When MnAsTe2 (R-3m) (1:1 superlattice) is calculated with hybrid DFT (HSE06), the magnetization M is 1.19 μB per atom.
In experiments on CuInSe2 (I-42d), the volume is 24.24 Å³/atom (diffraction). When CuAu-ordered CuInSe2 is calculated with BEEF-vdW, the atomic volume is 26.1 A^3/atom.
When potassium aluminum oxide (KAlO2) (P6_3/mmc) is calculated with hybrid DFT (HSE06), the theoretical electronic band gap is 6.33 eV.
When Ti2Mo2S5Se3 (Cm) is calculated with r2SCAN+D3(BJ), the average DOS within approximately ±0.4 eV of the Fermi level is 0.524 states/eV per atom.
When PtAuNiGa intermetallic (P4/mmm) (2:2 superlattice) is calculated with rMGGAC, the theoretical electronic band gap is 0.00 eV.
When LaRhBN (P4/nmm) is calculated with hybrid DFT (HSE06), the theoretical electronic band gap is 0.00 eV.
Experiment gives SnO2 (tetragonal, P42/mnm) a formation enthalpy of -580.7 kJ/mol (298 K). We ran RPA@r2SCAN on fluorite-type SnO2 (Fm-3m) and found that its formation energy per atom is -1.66 eV/atom.
When TiRhCu4 intermetallic (F-43m) is calculated with HISS, the theoretical electronic band gap is 0.00 eV.
In the lab, SiS2 (I-42d) shows a volume of 21.34 Å³/atom (diffraction). When tetragonal SiS2 (I-42d) is calculated with DFT (r2SCAN), the atomic volume is 22.3 A^3/atom.
We ran DFT (r2SCAN) on barium strontium magnesium silicide (BaSrMg2Si2) (P4mm) and found that its a-axis length is 4.592 Å, its lattice constant c is 7.720 Å, its density is 3.363 g/cc, its mean NN distance is 2.999 Å and its average distance from Mg to its 4 nearest neighbors is 2.804 Å.
When PdAg2Au2 (Pmmn) (2 + 2 superlattice) is calculated with DFT-PBEsol, the formation energy per atom is -0.07 eV/atom.
When ordered MnAl0.5Ga0.5 (P4/mmm) is calculated with DFT (LDA), the magnetization M is 1.22 μB per atom.